Q: What does r2SCAN+rVV10 give for Sc-site Sn (SnSc) in TaScLa2O7 (#74) (site fraction 1/4)?
A: The calculated widest gap near the Fermi level is 4.040 eV and the calculated gap between filled and empty levels is 0.000 eV.

Task: estimate the r²SCAN result for CsGeBiBr6 (#149).
Answer: calculated widest gap near the Fermi level 3.053 eV and calculated gap between filled and empty levels 3.053 eV

Task: estimate the HSE06 result for a neutral Li vacancy in LiLa2CuO2S2 (P-4m2) (32-atom cell).
Answer: calculated widest gap near the Fermi level 3.309 eV and calculated gap between filled and empty levels 0.000 eV

Q: What does HSE06 give for Si substituting for O in GdVO4 (I41/amd) (4.17% Si) (remark: doubtful)?
A: The calculated widest gap near the Fermi level is 1.401 eV.

Q: What does r²SCAN give for Zn substituting for Mg in Ca2MgS3 (P-3m1) (1 in 4)?
A: The calculated widest gap near the Fermi level is 2.968 eV and the calculated gap between filled and empty levels is 2.968 eV.

Q: What does CAM-B3LYP give for a neutral Sn vacancy (Vac_Sn) (next to 4 S and 2 Se) in Sn3VS6Se2 (#8) (24-atom supercell)?
A: The calculated widest gap near the Fermi level is 3.884 eV, the calculated gap between filled and empty levels is 3.884 eV, the net spin moment of the cell is 0.000 μB and the largest spin moment on one atom is 0.005 μB.

Q: What does HSE06 give for Se-site As (AsSe) (site 1 of 2) in Ca5SrSe6 (#12) (site fraction 1/18)?
A: The calculated widest gap near the Fermi level is 1.530 eV, the calculated gap between filled and empty levels is 0.782 eV and the net spin moment of the cell is 1 μB.

Task: estimate the HSE06 result for Sb-site Si (SiSb) (next to 3 Al and 1 Ga) in Al5Ga3As6Sb2 (#8) (site fraction 1/6) (remark: doubtful).
Answer: calculated widest gap near the Fermi level 0.660 eV

Q: What does RS-DDH give for S-site C (CS) (site 1 of 3) in GaCd2AgS4 (#31) (site fraction 1/16) (remark: doubtful)?
A: The calculated widest gap near the Fermi level is 1.251 eV.
Experiment gives undoped GaCd2AgS4 (Pmn21) a band gap of 2.15 eV (300 K).

Task: estimate the CAM-B3LYP result for a neutral Tl-on-Al antisite in NaTl2AlF6 (Fm-3m) (40-atom cell).
Answer: calculated widest gap near the Fermi level 7.635 eV and calculated gap between filled and empty levels 7.635 eV

Task: estimate the HSE06 result for S substituting for O (4-fold site) in SrAuO2 (C2/m) (1 in 12).
Answer: calculated widest gap near the Fermi level 2.771 eV and calculated gap between filled and empty levels 2.771 eV

Task: estimate the HSE06+D3(BJ) result for Sb-site Sn (SnSb) (site 2 of 2) in MgSb4Te7 (#164) (site fraction 1/12) (remark: doubtful: the k-mesh, or the interpolation on it, may be too coarse).
Answer: calculated widest gap near the Fermi level 0.470 eV

Task: estimate the r2SCAN+rVV10 result for O-site Se (SeO) (site 2 of 3) in huntite (Mg3CaC4O12) (site fraction 1/24).
Answer: calculated widest gap near the Fermi level 3.576 eV and calculated gap between filled and empty levels 3.576 eV

Task: estimate the PBEsol result for Hf-site Gd (GdHf) in cotunnite hafnium oxide (#62) (dopant: Gd, 6.25%).
Answer: calculated widest gap near the Fermi level 3.294 eV and calculated gap between filled and empty levels 0.000 eV
When HfO2 (phase not stated) is measured, the band gap is 5.6 eV (approximate, gate dielectric).

Q: What does LDA give for Ga7AlTe2Se6 (P3m1)?
A: The calculated widest gap near the Fermi level is 0.588 eV and the calculated gap between filled and empty levels is 0.588 eV.

Task: estimate the HISS result for Sb-site Si (SiSb) in MnFrSb (#129) (site fraction 1/8) (remark: doubtful).
Answer: calculated widest gap near the Fermi level 0.468 eV

Q: What does r²SCAN give for Ca-site Y (Y_Ca) in reznitskyite (VMgCaO4F) (site fraction 1/4)?
A: The calculated widest gap near the Fermi level is 3.525 eV and the calculated gap between filled and empty levels is 0.493 eV.

Task: estimate the BEEF-vdW result for Fe substituting for Ni in Ni2SiO4 (Fd-3m) (1 in 8) (remark: doubtful).
Answer: calculated widest gap near the Fermi level 0.864 eV

Q: What does HISS give for lanthanum tantalate (#36)?
A: The calculated widest gap near the Fermi level is 5.789 eV and the calculated gap between filled and empty levels is 5.789 eV.

Task: estimate the GW (G0W0@r2SCAN) result for a neutral Hf vacancy (VHf) (site 1 of 2) in TiZrHf2S8 (#156) (36-atom supercell).
Answer: calculated widest gap near the Fermi level 1.484 eV and calculated gap between filled and empty levels 1.484 eV

Q: What does revTPSS give for a neutral B vacancy (VB) in CsB3H3 (#225) (28-atom supercell)?
A: The calculated widest gap near the Fermi level is 1.756 eV and the calculated gap between filled and empty levels is 0.632 eV.

Q: What does PBEsol give for a neutral Ti antisite on the Ge site (TiGe) in TiNa2GeO5 (#129) (36-atom supercell)?
A: The calculated widest gap near the Fermi level is 3.389 eV and the calculated gap between filled and empty levels is 3.389 eV.

Q: What does PBEsol give for O-site Ge (GeO) (next to 2 Sc and 1 Ta) in wolframite-type scandium tantalate (#13) (site fraction 1/16)?
A: The calculated widest gap near the Fermi level is 1.541 eV and the calculated gap between filled and empty levels is 0.535 eV.

Q: What does GW (G0W0@r2SCAN) give for La2Be2O5 (#15)?
A: The calculated widest gap near the Fermi level is 6.731 eV and the calculated gap between filled and empty levels is 6.731 eV.